DFT results

formula  symmetry  system  functional  remark  result  measured
MnZn<sub>2</sub>Te<sub>3</sub>  No. 8  [100] axis strained uniaxially by -1.6%  PET-OMat-S (machine-learned potential)  -  mean atomic volume 30.0 Å^3/atom  -
ordered SnS<sub>0.5</sub>Se<sub>0.5</sub>  No. 166  ordered R-3m structure with 25% unlike-atom pairs  PBE  -  energy difference ΔE with respect to the R-3m arrangement having 12% dissimilar-atom pairs 0.083 meV/atom  -
SnS<sub>2</sub>  -  ultrathin sheet  LDA  -  ionization potential (IP) 6.87 eV  -
Se  P3121  -1% uniaxial strain along [0001]  optB88-vdW  without LO-TO splitting  highest optical phonon frequency at Γ 200 cm⁻¹  unstrained Se (trigonal, P3121): highest zone-centre phonon = 237 cm⁻¹ (A1 mode, Raman scattering)
Ge<sub>2</sub>SbGaTe<sub>5</sub>  No. 156  -  PET-MAD-S 1.6 (machine-learned potential)  doubtful: it includes the strain energy of another functional's geometry  formation energy from the elements -0.11 eV atom⁻¹  -
ordered AgIn<sub>0.5</sub>Al<sub>0.5</sub>Se<sub>2</sub>  No. 39  -  MACE-MPA-0 (machine-learned potential)  -  transverse elastic wave velocity in the polycrystal 1.518 km/s; θ<sub>D</sub> from the mean sound velocity 169.1 K  -
Sn<sub>3</sub>Se<sub>5</sub>S  -  ultrathin sheet, +2% equibiaxial in-plane strain  PBEsol  -  energy relative to the unstrained structure 7.145 meV/atom; average in-plane stress (tensile positive) 1.487 N/m  -
ordered Si<sub>0.25</sub>Ge<sub>0.75</sub>  No. 187  -  LDA  -  mean atomic volume 21.2 Å^3/atom  -
EuGaBi<sub>4</sub>  No. 62  -  PBE+U  -  net magnetic moment μ 1.20 μB/atom  -
HgZnTe2  R3m  +3.6% biaxial strain in the (11-20) plane  PBE+D4  -  lowest optical-branch frequency at the BZ center (negative for an imaginary mode) 44.50 cm⁻¹  -
ordered CdS<sub>0.4</sub>Se<sub>0.2</sub>Te<sub>0.4</sub>  No. 160  [0001] axis strained uniaxially by -2.25%  HSE06  -  theoretical lowest direct bandgap 0.950 eV  -
β-Si3N4  P63/m  -2% uniaxial strain along [1-100]  r2SCAN  without LO-TO splitting  highest optical phonon frequency at Γ 1079 cm⁻¹  unstrained Si3N4 (beta, P63/m): highest zone-centre phonon = 1045 cm⁻¹ (ceramic, 300 K, micro-Raman)
HfRu<sub>2</sub>NiSi<sub>4</sub>  No. 6  -  PET-OMat-S (machine-learned potential)  -  arithmetic mean of the Voigt and Reuss shear moduli 60.48 GPa; Young's modulus E in the Hill approximation 161.2 GPa; polycrystalline Poisson's ratio ν (Hill average) 0.332; polycrystalline P-wave velocity 5.529 km/s; transverse elastic wave velocity in the polycrystal 2.772 km/s; θ<sub>D</sub> from the mean sound velocity 379.2 K  -
Eu<sub>2</sub>Ni<sub>5</sub>C<sub>3</sub>  No. 127  -  PBE+U  -  formation energy from the elements -0.11 eV atom⁻¹  -
NiPt<sub>3</sub>Ge<sub>2</sub>Si<sub>2</sub>  No. 6  -  vdW-DF-cx  -  theoretical E<sub>gap</sub> 0.00 eV  -
Cu<sub>2</sub>Co<sub>3</sub>Ni<sub>3</sub>  No. 115  -  PBEsol  -  net magnetic moment μ 0.83 μB/atom  -
FePt  Pm-3m  -  MACE-MPA-0 (machine-learned potential)  not the ground state  mean atomic volume 14.5 Å^3/atom  FePt (P4/mmm): volume = 13.80 Å³/atom (diffraction)
hexagonal close-packed Li  -  +1.8% shear, axes [11-20] and [1-100]  PBEsol  -  N(E) within ~0.2 eV of E<sub>F</sub> 0.488 states/eV per atom; mean Fermi speed 7.629 10⁵ m/s  -
Ta<sub>2</sub>W  No. 69  -  PET-OMAD-S (machine-learned potential)  -  mean atomic volume 16.9 Å^3/atom  -
Mo2NbReS8  -  isolated sheet, +1% equibiaxial in-plane strain  PBEsol  -  electron effective mass 0.60 m_0  -
Sr10Ge3Si3  F222  +1.5% biaxial strain in the (100) plane  PBEsol  -  longest Sr bond length in the first coordination shell 3.460 Å; out-of-plane strain ε<sub>⊥</sub> for the (100) orientation -0.651 %  -
BaI<sub>2</sub>  No. 225  -  PBEsol  -  static k value 8.6  -
ordered YSc<sub>0.5</sub>In<sub>0.5</sub>N<sub>2</sub>  No. 160  -  r2SCAN+rVV10  doubtful: it includes the strain energy of another functional's geometry  formation energy from the elements -1.60 eV atom⁻¹  -
In<sub>3</sub>P<sub>2</sub>Sb  No. 44  -  MACE-MPA-0 (machine-learned potential)  -  arithmetic mean of the Voigt and Reuss shear moduli 22.41 GPa; Young's modulus E in the Hill approximation 59.27 GPa; polycrystalline Poisson's ratio ν (Hill average) 0.323; Vickers hardness H<sub>V</sub> from an empirical formula 3.383 GPa; polycrystalline P-wave velocity 4.138 km/s; transverse elastic wave velocity in the polycrystal 2.118 km/s  -